Q: What does PET-MAD-S 1.6 (machine-learned potential) give for Ga2CuPtSr (space group P4/nmm) ((001) in-plane biaxial strain of +0.5%)?
A: The mean atomic volume is 19 Å³/atom.

Task: estimate the SevenNet-l3i5 (machine-learned potential) result for SnCa3F2 (space group Cmcm) (under 2 GPa).
Answer: mean atomic volume 22 Å³/atom

Q: What does rev-vdW-DF2 give for beta-V2O5 (space group P21/m) (+3% uniaxial strain along [010])?
A: The mean atomic volume is 12 Å³/atom.
As measured, unstrained V2O5 (Pmmn) has a volume of 12.65 Å³/atom (diffraction).

Task: estimate the r²SCAN result for bismuth nickel oxide (space group R-3c).
Answer: mean atomic volume 11 Å³/atom

Q: What does SevenNet-0 (machine-learned potential) give for L12 In3U?
A: The mean atomic volume is 25 Å³/atom.
Experiment gives it a volume of 24.35 Å³/atom (diffraction).

Q: What does rev-vdW-DF2 give for SnSi3Bi4S4 (space group P1)?
A: The mean atomic volume is 28 Å³/atom.

Task: estimate the HSE06 result for PdY (space group Cmcm).
Answer: mean atomic volume 22 Å³/atom

Task: estimate the r²SCAN result for RuIn3 (space group P42/mnm) (+3% biaxial strain in the (110) plane).
Answer: mean atomic volume 23 Å³/atom

Q: What does MACE-MPA-0+D3(BJ) (machine-learned potential) give for ZrAl2CaO6 (space group R3)?
A: The mean atomic volume is 10 Å³/atom.

Q: What does HSE06 give for ZrPo (space group P63/mmc)?
A: The mean atomic volume is 26 Å³/atom.
In the lab, it shows a volume of 24.30 Å³/atom (diffraction).

Q: What does HSE06 give for CuAuO (space group P21/m) ((100) in-plane biaxial strain of +1%)?
A: The mean atomic volume is 15 Å³/atom.

Q: What does r²SCAN give for ZnAu5Sr (space group I-4m2)?
A: The mean atomic volume is 20 Å³/atom.